Computed values

Crystal, Space group, System, Theory, Result, experimental value
magnesium hydroxyfluoride, Pnma, -, r2SCAN+rVV10, formation energy -2.66 eV per atom, -
stannite Cu2HgSnTe4, -, element: Cu, "r2SCAN, harmonic", root-mean-square displacement of Cu along one axis at 298 K by r2SCAN 0.139 Å, -
MoCo2Al2Ge3, P-1, -, r²SCAN, root-mean-square Fermi velocity 2.41 10⁵ m/s, -
BaMgS4, P21/c, -, LDA, depth of absorption at 30.4 nm by TDDFT 142.7 nm; depth of absorption at 58.4 nm by TDDFT 10.5 nm; reflectance at 30.4 nm by TDDFT 0.33 %; reflectance at 58.4 nm by TDDFT 11.6 %; depth of absorption at 30.4 nm over that at 58.4 nm 13.6, -
CaCuZn, Pnma, -, PBEsol, magnetic moment 0.00 μB per atom, -
YNb2Si2C, P4/mmm, -, r2SCAN+rVV10, formation energy -0.61 eV per atom, -
sodium yttrium chloride, R-3, -, r2SCAN+rVV10, volume 25.9 Å³ per atom, "Na3YCl6 (P21/c): volume 25.23 Å³/atom (293 K, diffraction)"
orthorhombic potassium dihydrogen arsenate, -, -, r2SCAN+rVV10, calculated least direct gap 4.83 eV, -
Rb2TlInBr6, Fm-3m, -, r2SCAN+rVV10, density-of-states mass of the electrons 0.77 mₑ; electron mass in the lightest direction 0.31 mₑ; electron mass in the heaviest direction 0.31 mₑ; electrons' distance to the next band at their edge 3.07 eV; density-of-states mass of the holes 2.01 mₑ; hole mass in the lightest direction 0.58 mₑ, -
Li2AuSb, F-43m, -, r²SCAN, magnetic moment 0.00 μB per atom, -
Ge3TeS2, Pnma, -, r²SCAN, static dielectric constant 15.0, -
LiSnF3, P4mm, -, r²SCAN, volume 12.7 Å³ per atom, -